{"formula": "Au₃In₃Sn₂", "sg": "Pmm2", "xc": "DFT-PBEsol", "volume [Å³/atom]": 22.3}
{"formula": "CaAgCu₄", "sg": "I-4m2", "xc": "vdW-DF2", "volume [Å³/atom]": 16.7}
{"formula": "Pd₈Zn₂Sb", "sg": "C2/m", "xc": "PET-OMat-S (machine-learned potential)", "volume [Å³/atom]": 15.6}
{"formula": "Cr₃Ru", "sg": "P4/mmm", "xc": "SevenNet-l3i5 (machine-learned potential)", "remark": "doubtful: it relaxed to a cell whose proportions differ from the given one's by over 8%", "volume [Å³/atom]": 12.5}
{"formula": "Ti₂CoAu", "sg": "P2₁/m", "xc": "DFT-r2SCAN", "volume [Å³/atom]": 15.2}
{"formula": "Gd2OS2", "sg": "P21/c", "xc": "DFT-PBEsol", "volume [Å³/atom]": 19.3, "measured": "volume 19.89 Å³/atom (293 K, diffraction)"}
{"formula": "Co2PdNi2", "sg": "I4/mmm", "xc": "EAM (force field)", "volume [Å³/atom]": 11.9}
{"formula": "PbCdSn₂TeSe₃", "sg": "Pmmm", "xc": "MS-PBEl", "volume [Å³/atom]": 28.0}
{"formula": "Mg₆AuGa", "sg": "I4/mmm", "xc": "DFT-PBEsol", "volume [Å³/atom]": 19.9}
{"formula": "Rb₂P₂MnS₆", "sg": "P2₁/c", "xc": "MACE-MPA-0 (machine-learned potential)", "volume [Å³/atom]": 27.4, "measured": "volume 25.81 Å³/atom (293 K, diffraction)"}
{"formula": "Ni₆Au₂SnPb₁₁", "sg": "Pm", "xc": "DFT-r2SCAN", "volume [Å³/atom]": 22.3}
{"formula": "Mg2SiSe4", "sg": "Fd-3m", "xc": "CAM-B3LYP", "volume [Å³/atom]": 22.1}
{"formula": "RhCoAl₂", "sg": "P4/mmm", "xc": "DFT-PBEsol", "volume [Å³/atom]": 12.3}
{"formula": "Ba2N2F", "sg": "C2/c", "xc": "DFT-PBEsol", "volume [Å³/atom]": 19.3}
{"formula": "Al2SeS2", "sg": "Cc", "xc": "DFT-r2SCAN", "volume [Å³/atom]": 23.0}
{"formula": "SrAlO₃", "sg": "Pm-3m", "xc": "DFT-HSE06", "volume [Å³/atom]": 10.9}
{"formula": "NiGeP₃", "sg": "Cc", "xc": "DFT-r2SCAN", "volume [Å³/atom]": 16.0}
{"formula": "Zr4WGe3", "sg": "I4/mcm", "xc": "DFT-r2SCAN", "volume [Å³/atom]": 18.4}
{"formula": "Mg₂Cd₃S₂Te₃", "sg": "I-4m2", "xc": "DFT-HSE06", "volume [Å³/atom]": 30.4}
{"formula": "Zn₃TeS₂", "sg": "Cmc2₁", "xc": "DFT-HSE06", "volume [Å³/atom]": 22.6}
{"formula": "Ca₃MgC₆", "sg": "Pm", "xc": "DFT-r2SCAN", "volume [Å³/atom]": 15.8}
{"formula": "La₃RuTe", "sg": "C2/m", "xc": "PET-OMat-S (machine-learned potential)", "volume [Å³/atom]": 30.6}
{"formula": "CaGaAsO", "sg": "P6₃mc", "xc": "DFT-PBEsol", "volume [Å³/atom]": 18.6}
{"formula": "TaB (tantalum monoboride)", "sg": "P2₁/m", "xc": "MACE-MPA-0 (machine-learned potential)", "volume [Å³/atom]": 11.3, "measured": "TaB (Cmcm): volume 11.21 Å³/atom (diffraction)"}
{"formula": "Sc6IrO12", "sg": "R-3", "xc": "r2SCAN+D3(BJ)", "volume [Å³/atom]": 11.2}
{"formula": "La₂Pd₆Al", "sg": "R-3m", "xc": "DFT-PBEsol", "volume [Å³/atom]": 18.5}
{"formula": "Sb₄P₃Se", "sg": "Pm", "xc": "PET-OMat-S (machine-learned potential)", "volume [Å³/atom]": 25.4}
{"formula": "SrGeH₆", "sg": "R-3m", "xc": "SCAN", "volume [Å³/atom]": 10.1}
{"formula": "Nb4WAl", "sg": "C2/m", "xc": "DFT-PBEsol", "volume [Å³/atom]": 17.0}
{"formula": "BaCa₃Sr₄Cd₈", "sg": "R3m", "xc": "DFT-HSE06", "volume [Å³/atom]": 37.5}
{"formula": "GdRhSi", "sg": "Pnma", "xc": "DFT-PBEsol", "volume [Å³/atom]": 17.7}
{"formula": "Ni₅AsTeSe", "sg": "Cmcm", "xc": "r2SCAN+D3(BJ)", "volume [Å³/atom]": 15.1}